Calculated properties

ordered AlSb0.5As0.5 (P-4m2, no. 115) (1 + 1 superlattice) was studied in GGA-PBE (remark: doubtful), where its static dielectric constant ε0 equals 13.3.
In the lab, BaFBr (P4/nmm) shows an optical gap of 7.6 eV (excitation spectrum threshold). Within HSE06@PBE, matlockite-type BaFBr (P4/nmm) is found to have a calculated energy gap of 5.98 eV.
In3GaAl2Sb3As3 (Pmm2) (1 + 1 superlattice) was studied in MACE-MPA-0 (machine-learned potential), where its polycrystalline shear wave velocity equals 2.125 km/s and its Debye temperature derived from elastic moduli equals 228.7 K.
Within PET-MAD-S 1.6 (machine-learned potential), PtPdSi2 (Pmn21, no. 31) (2 + 2 superlattice) is found to have a bulk modulus K of 156 GPa.